Computed values

Task: estimate the PET-OMAD-S (machine-learned potential) result for Sc6Zn5Si in Cmmm.
Answer: average volume per atom 17.7 Å3/atom

Task: estimate the MACE-MPA-0 (machine-learned potential) result for SrAgBi in Pnma.
Answer: average volume per atom 30.0 Å3/atom
In experiments on SrAgBi (P63/mmc), the volume is 29.10 Å³/atom (diffraction).

Task: estimate the DFT-r2SCAN result for MoRh$_{4}$Pt$_{4}$ in I4/mmm.
Answer: average volume per atom 14.5 Å3/atom

Q: What does DFT-PBEsol give for Ca2MgMoO6 in Fm-3m?
A: The average volume per atom is 11.7 Å3/atom.

Q: What does DFT-PBEsol give for Cu8Sn in I4/mmm?
A: The average volume per atom is 12.4 Å3/atom.

Task: estimate the HISS result for ZrFeP in Pnma.
Answer: average volume per atom 13.5 Å3/atom

Q: What does MACE-MPA-0 (machine-learned potential) give for Sc$_{3}$Ir$_{2}$Co in P-3m1?
A: The average volume per atom is 16.4 Å3/atom.

Task: estimate the PET-OMAD-S (machine-learned potential) result for AgIn in P2$_{1}$/m.
Answer: average volume per atom 20.3 Å3/atom

Task: estimate the r²SCAN+rVV10 result for IrIBr$_{2}$ in C2.
Answer: average volume per atom 28.8 Å3/atom

Q: What does SevenNet-0 (machine-learned potential) give for Co2Ni2InSb in P-6m2 (remark: not the ground state)?
A: The average volume per atom is 14.0 Å3/atom.

Task: estimate the MACE-MPA-0 (machine-learned potential) result for Ti$_{2}$RuNiBi$_{2}$ in I-42d.
Answer: average volume per atom 19.7 Å3/atom

Task: estimate the DFT-r2SCAN result for Cs$_{2}$NaCrF$_{6}$ in Fm-3m.
Answer: average volume per atom 16.4 Å3/atom
Measurements on Cs2NaCrF6 (R-3m) find a volume of 16.88 Å³/atom (diffraction).